Simulation summary

* Co₂RuTa in P4/mmm, neutral Ru antisite on the Ta site, 32-site supercell: r2SCAN meta-GGA density of states within about 0.4 eV of the Fermi energy 0.958 states/eV per atom
* cobalt antimony sulfide (CoSbS) in P2₁3, (001) slab, 5.8 Å thin film: DFT (PBE) γ_surf 0.7 J m⁻²
* InAl in P4/mmm: DFT (PBE) density of states within about 0.4 eV of the Fermi energy 0.436 states/eV per atom, direction-averaged ωp 11.89 eV, in-plane Drude plasma frequency 11.42 eV, Drude ħω_p (c-axis component) 12.79 eV, direction-averaged resistivity scaling figure of merit (ρ0λ) 5.766 10⁻¹⁶ Ω m², product of resistivity and electron mean free path in the ab plane 6.156 10⁻¹⁶ Ω m²
* Bi₃SbSe₄Te₂, 2D sheet: WC ionization energy 5.9 eV
* Sc3AlN4 in I4/mmm, In substituting for Al, 1 in 4: r2SCAN meta-GGA substitution energy 2.5 eV
* CrCuBr₄ in P2/m, 2D sheet, 2 ML: vdW-DF2 E_vac − EF 5.8 eV
* TiSi₃O₈ in Cmmm, neutral O vacancy (site 2 of 3), 24-atom supercell, elemental reference states: DFT (PBEsol) E_f 5.9 eV
* SnSi₂(112̄0) surface in P3m1, H-terminated 6.2 Å slab: r2SCAN+rVV10 ionization energy 4.9 eV
* MoWSe₄, Sb substitutional on W in a sheet, 1 of 6 replaced: PET-OMat-S (machine-learned potential) substitution energy 3.6 eV
* ZnMg₂O₃ in P2₁/m: MACE-MPA-0 (machine-learned potential) volume per atom 10 Å³ per atom
* monoclinic hafnium oxide(010) surface, 7.8 Å thin film: HSE03 calculated E_gap 2.8 eV; vs expt.: bulk HfO2 (monoclinic, P21/c): band gap = 5.7 eV
* MoN in P63/mmc, (10-10) surface, 9.8 Å film: DFT (PBEsol) density of states within about 0.2 eV of the Fermi energy 0.501 states/eV per atom
* AlGa₂InP₄ in Pm: r2SCAN meta-GGA calculated E_gap 1.6 eV
* Sn₂Cu₃Ag₃ in Pmm2, (100) biaxial strain ε∥ = -0.75%, ordered-cell indexing: DFT (PBE) density of states within about 0.4 eV of the Fermi energy 0.254 states/eV per atom
* lithium hydride (LiH) in I4/mmm, -1% biaxial strain in the (001) plane: DFT (PBEsol) a-axis length 2.781 Å, unit-cell parameter c 3.982 Å
* Ti₈Si₇Ge in C2/m, Sn substitutional on Si (site 2 of 5), 1 of 14 replaced: DFT-LDA (remark: doubtful: it includes the strain energy of another functional's geometry) substitution energy 1.0 eV
* t-zirconia(100) surface, 10.8 Å thin film: DFT (PBEsol) E_vac − E_CBM 2.4 eV; vs expt.: ZrO2 (phase not stated): electron affinity = 2.5 eV
* TiZrN₂ in R3̄m: optB88-vdW density of states within about 0.4 eV of the Fermi energy 0.395 states/eV per atom
* PdNiZn2 in Pmmm, (110) surface, 4.3 Å film: r2SCAN meta-GGA density of states within about 0.2 eV of the Fermi energy 0.439 states/eV per atom
* Nb₃TaGe₂Se₂ in C2: PET-MAD-S 1.6 (machine-learned potential) heat of formation -0.5 eV/atom
* YCuCoP2 in I-4m2, (100) surface, 3.9 Å film: DFT-LDA (remark: doubtful: it includes the strain energy of another functional's geometry) γ_surf 1.5 J m⁻²
* HfSeTe in P3m1, 2D sheet, 2 ML: DFT-LDA (remark: doubtful) E_vac − EF 5.1 eV
* TaVN2 in Imm2: DFT (PBE) volume per atom 10 Å³ per atom
* orthorhombic germanium monosulfide, 2D sheet, number of layers: 1: r2SCAN+rVV10 calculated min. direct gap 2.006 eV; vs expt.: bulk GeS (Pnma): smallest direct gap = 1.6 eV (single crystal, room-temperature absorption)